Simulation summary

Mg4VO5 (space group I4/m, #87) was studied in r2SCAN (remark: without scattering by spins), where its lattice contribution to the thermal conductivity along a at 300 K (Boltzmann transport, r2SCAN functional) equals 32.92 W/m-K, its component of the lattice thermal conductivity tensor along b at 300 K (DFT-r2SCAN, BTE) equals 32.92 W/m-K, its c-axis lattice thermal conductivity at 300 K from the Boltzmann transport equation with r2SCAN equals 34.42 W/m-K, its r2SCAN-BTE orientationally averaged lattice thermal conductivity at 300 K in the isotopically pure limit equals 35.21 W/m-K and its LTC in the direction of easiest heat flow at 300 K from the phonon Boltzmann equation at the r2SCAN level equals 34.42 W/m-K.
CdZn2S3 (space group Cc) was studied in r2SCAN, where its lattice contribution to the thermal conductivity along a at 300 K (Boltzmann transport, r2SCAN functional) equals 11.09 W/m-K, its component of the lattice thermal conductivity tensor along b at 300 K (DFT-r2SCAN, BTE) equals 9.83 W/m-K, its c-axis lattice thermal conductivity at 300 K from the Boltzmann transport equation with r2SCAN equals 10.74 W/m-K, its κ-weighted median phonon MFP (r2SCAN, BTE, 300 K) equals 228.4 nm, its r2SCAN-BTE orientationally averaged lattice thermal conductivity at 300 K in the isotopically pure limit equals 10.85 W/m-K and its relative weight of four-phonon processes in the scattering of heat-conducting phonons at 300 K (r2SCAN Boltzmann transport) equals 17.4 %.
FeSi2 (space group Cmce, #64) was studied in r2SCAN, where its lattice contribution to the thermal conductivity along a at 300 K (Boltzmann transport, r2SCAN functional) equals 26.58 W/m-K, its component of the lattice thermal conductivity tensor along b at 300 K (DFT-r2SCAN, BTE) equals 26.93 W/m-K, its c-axis lattice thermal conductivity at 300 K from the Boltzmann transport equation with r2SCAN equals 27.23 W/m-K, its κ-weighted median phonon MFP (r2SCAN, BTE, 300 K) equals 53.9 nm, its r2SCAN-BTE orientationally averaged lattice thermal conductivity at 300 K in the isotopically pure limit equals 27.83 W/m-K and its relative weight of four-phonon processes in the scattering of heat-conducting phonons at 300 K (r2SCAN Boltzmann transport) equals 3.0 %. In the lab, it shows a thermal conductivity of 11.7 W/(m K) (298 K) and a thermal conductivity of 4 W/(m K) (β, 300 K, lattice part, n-type).
Within r2SCAN+rVV10, Na2PdO2 (space group Immm, #71) is found to have a lattice contribution to the thermal conductivity along a at 300 K (Boltzmann transport, r2SCAN functional) of 48.09 W/m-K, a component of the lattice thermal conductivity tensor along b at 300 K (DFT-r2SCAN, BTE) of 12.70 W/m-K, a c-axis lattice thermal conductivity at 300 K from the Boltzmann transport equation with r2SCAN of 8.98 W/m-K, a κ-weighted median phonon MFP (r2SCAN, BTE, 300 K) of 49.4 nm, a r2SCAN-BTE orientationally averaged lattice thermal conductivity at 300 K in the isotopically pure limit of 23.83 W/m-K and a relative weight of four-phonon processes in the scattering of heat-conducting phonons at 300 K (r2SCAN Boltzmann transport) of 12.3 %.
Within r2SCAN, 4H-SiC is found to have a lattice contribution to the thermal conductivity along a at 300 K (Boltzmann transport, r2SCAN functional) of 429.34 W/m-K, a component of the lattice thermal conductivity tensor along b at 300 K (DFT-r2SCAN, BTE) of 429.34 W/m-K, a c-axis lattice thermal conductivity at 300 K from the Boltzmann transport equation with r2SCAN of 341.57 W/m-K, a κ-weighted median phonon MFP (r2SCAN, BTE, 300 K) of 725.9 nm, a r2SCAN-BTE orientationally averaged lattice thermal conductivity at 300 K in the isotopically pure limit of 451.31 W/m-K and a relative weight of four-phonon processes in the scattering of heat-conducting phonons at 300 K (r2SCAN Boltzmann transport) of 1.0 %. Measurements on it find a thermal conductivity of 4.8 W/(cm K) (4H, single crystal, 5e+15 carriers per cm³, in the basal plane, 298 K, n-type, steady-state temperature difference) and a thermal conductivity of 324 W/(m K) (4H, single crystal, along c, 300 K, semi-insulating).
Ga8BiAs7 (space group F-43m, #216) was studied in r2SCAN, where its lattice contribution to the thermal conductivity along a at 300 K (Boltzmann transport, r2SCAN functional) equals 18.62 W/m-K, its component of the lattice thermal conductivity tensor along b at 300 K (DFT-r2SCAN, BTE) equals 18.62 W/m-K, its c-axis lattice thermal conductivity at 300 K from the Boltzmann transport equation with r2SCAN equals 18.62 W/m-K, its κ-weighted median phonon MFP (r2SCAN, BTE, 300 K) equals 112.7 nm, its r2SCAN-BTE orientationally averaged lattice thermal conductivity at 300 K in the isotopically pure limit equals 18.87 W/m-K and its relative weight of four-phonon processes in the scattering of heat-conducting phonons at 300 K (r2SCAN Boltzmann transport) equals 9.3 %.
Within r2SCAN, Mn5PdS8 (space group F-43m, #216) (remark: without scattering by electrons or spins; metallic, and in good metals electrons carry most of the heat; the lattice part leaves out scattering by electrons, so may be too high) is found to have a lattice contribution to the thermal conductivity along a at 300 K (Boltzmann transport, r2SCAN functional) of 4.35 W/m-K, a component of the lattice thermal conductivity tensor along b at 300 K (DFT-r2SCAN, BTE) of 4.35 W/m-K, a c-axis lattice thermal conductivity at 300 K from the Boltzmann transport equation with r2SCAN of 4.35 W/m-K, a r2SCAN-BTE orientationally averaged lattice thermal conductivity at 300 K in the isotopically pure limit of 4.37 W/m-K and a LTC in the direction of easiest heat flow at 300 K from the phonon Boltzmann equation at the r2SCAN level of 4.35 W/m-K.
NbFeSb (space group F-43m, #216) was studied in r2SCAN, where its lattice contribution to the thermal conductivity along a at 300 K (Boltzmann transport, r2SCAN functional) equals 30.50 W/m-K, its component of the lattice thermal conductivity tensor along b at 300 K (DFT-r2SCAN, BTE) equals 30.50 W/m-K, its c-axis lattice thermal conductivity at 300 K from the Boltzmann transport equation with r2SCAN equals 30.50 W/m-K, its κ-weighted median phonon MFP (r2SCAN, BTE, 300 K) equals 53.7 nm, its r2SCAN-BTE orientationally averaged lattice thermal conductivity at 300 K in the isotopically pure limit equals 30.83 W/m-K and its relative weight of four-phonon processes in the scattering of heat-conducting phonons at 300 K (r2SCAN Boltzmann transport) equals 3.2 %. In experiments on it, the thermal conductivity is 17.3 W/(m K) (polycrystal, 99% dense, 295 K, less the electrons' part, laser flash) and the thermal conductivity is 17 W/(m K) (polycrystal, 295 K).